Simulation summary

r2SCAN gives ThPdIn in P-62m a lowest principal value of ρe-ph at room temperature from the r2SCAN functional of 32.22 μΩ cm.
r2SCAN+rVV10 predicts that Mn₂BaP₂ in No. 139 has a ρ_calc of 4.91 g/cm3, a formation energy ΔEcp relative to the most competing phases of -209 meV per atom and a cohesive energy (E_coh) of 4.31 eV atom⁻¹.
r2SCAN, from the optical spectrum predicts that cubic perovskite BiBaO₃ has a plasma frequency of the Drude term of 4.06 eV.
Boltzmann equation in PET-MAD (on a structure that the potential relaxed and DFT didn't) predicts that Bi₂TeS₂ in No. 166 (temperature: 300) has a mean lattice thermal conductivity κL at room temperature (BTE, machine learning potential) of 1.90 W m⁻¹ K⁻¹, a lattice thermal conductivity along the most conductive direction at room temperature from the Boltzmann transport equation with a machine-learned potential of 2.60 W m⁻¹ K⁻¹, a κL along the lowest-κ direction at room temperature (MLIP, BTE) of 0.60 W m⁻¹ K⁻¹, a κL anisotropy (max/min) at room temperature from the phonon BTE with an ML potential of 4.68, an isotopically pure mean κL at room temperature (MLIP, BTE) of 1.90 W m⁻¹ K⁻¹ and a MLIP-BTE average phonon linewidth normalized by frequency at room temperature of 3.9 %.
a calculation of effective masses (r2SCAN on HSE06's structure, without spin-orbit coupling) predicts that monoclinic ZnAs₂ has an abs(Ev↑ − Ev↓) of 0.00 eV and a larger of the average electron and hole effective masses in r2SCAN of 0.32 mₑ.
r2SCAN+rVV10 gives PbCN2 in Pnma a net spin moment of 0.00 μB/atom.
r2SCAN predicts that NiBaRbH₆ in No. 216 has an unscreened plasma frequency ωp from the r²SCAN functional of 2.38 eV, a r2SCAN resistivity of a square wire of width 8 nm at room temperature of 61.7 μΩ cm, a r2SCAN electron-phonon resistivity at 77 K in the Ziman approximation of 4.66 μΩ cm, a r2SCAN relative temperature coefficient of the electron-phonon resistivity, d(ln ρ)/dT, at room temperature of 0.507 % per K, an electron transport lifetime τtr at room temperature (Drude model, r2SCAN) of 33.0 fs and a ratio of the largest to the smallest principal resistivity calculated with r2SCAN of 1.
r2SCAN+U gives CoNi₃O₆ in No. 146 a formation energy of -1.00 eV atom⁻¹.
r2SCAN gives Sr3Ga2Si2 in Immm a net spin moment of 0.00 μB/atom.
r2SCAN predicts that La4PoO4Se in P4/mmm has a ρ_calc of 6.87 g/cm3, a formation energy ΔEcp relative to the most competing phases of 9 meV per atom and a cohesive energy (E_coh) of 6.47 eV atom⁻¹.
r2SCAN gives BaTeO3 in Ama2 a ρ_calc of 5.51 g/cm3, a formation energy ΔEcp relative to the most competing phases of 7 meV per atom and a cohesive energy (E_coh) of 4.66 eV atom⁻¹.
r2SCAN+rVV10 predicts that Na2LiSbSe3 in P213 has a formation energy of -0.97 eV atom⁻¹.
r2SCAN+rVV10 gives Sr₃Na₂O₄ in No. 166 a net spin moment of 0.00 μB/atom.
r2SCAN gives GaLuSeS in No. 160 a volume of 24.4 Å^3/atom.
r2SCAN+rVV10 gives BaZnAsP in P4/nmm a volume of 23.4 Å^3/atom.
r2SCAN+rVV10 with independent particles and HSE06's gap, at long wavelengths gives B2S3 in P-6c2 a long-wavelength birefringence in the independent-particle approximation of 0.602 and a long-wavelength refractive index (IPA) of 2.15.
r2SCAN+rVV10 predicts that PaCeBaKO₆ in No. 216 has a formation energy of -3.42 eV atom⁻¹.
r2SCAN+rVV10 predicts that SrRa₂Cl₆ in No. 71 has a ρ_calc of 4.27 g/cm3, a formation energy ΔEcp relative to the most competing phases of 28 meV per atom and a cohesive energy (E_coh) of 4.39 eV atom⁻¹.
r2SCAN gives Ruddlesden–Popper Zr₂Ba₃O₇ a formation energy of -3.47 eV atom⁻¹.
r2SCAN, averaged at 300 K gives Tl₂SiS₃ in No. 2 an average effective mass of holes of 1.17 mₑ.
r2SCAN gives KF3 in P4/mbm a volume of 15.6 Å^3/atom.
r2SCAN+rVV10, from the optical spectrum predicts that Re2O3NF2 in Pmmm has a plasma frequency of the Drude term of 5.74 eV.
PBEsol predicts that GaNb₃C₂ in No. 160 has an intrinsic resistivity at 300 K of 49.4 μΩ cm.
r2SCAN gives ZrO₂ in No. 113 a volume of 11.1 Å^3/atom. In experiments on ZrO2 (P21/c), the volume is 11.74 Å³/atom (diffraction).
r2SCAN+D4 predicts that (HF)3(NF3) in P21 has a volume of 11.1 Å^3/atom.
r2SCAN predicts that Nb₃Hf₃H in No. 25 has a volume of 17.7 Å^3/atom.
r2SCAN+rVV10 predicts that Ag₂LiCs₃Te₃ in No. 59 has a total (electronic + ionic) dielectric constant of 9.4.
r2SCAN+D4 gives BiBr₂Cl in No. 12 an energy of exfoliation of 8.0 meV/Å^2.
PBE gives Cd₂Ca₃ in No. 127 a ρ_calc of 3.56 g/cm3, a formation energy ΔEcp relative to the most competing phases of 8 meV per atom, a cohesive energy (E_coh) of 1.73 eV atom⁻¹ and an electronic DOS g(EF) of 0.84 per eV per atom.
r2SCAN gives NbHg₂Cl₇ in No. 9 a ρ_calc of 4.35 g/cm3, a formation energy ΔEcp relative to the most competing phases of 15 meV per atom and a cohesive energy (E_coh) of 2.82 eV atom⁻¹.
optB86b-vdW gives HgTlF in No. 99 a volume of 26.1 Å^3/atom.
HSE06 gives ZnNiC₄N₄ in No. 119 a calculated smallest direct band-gap energy Eg,dir of 4.31 eV.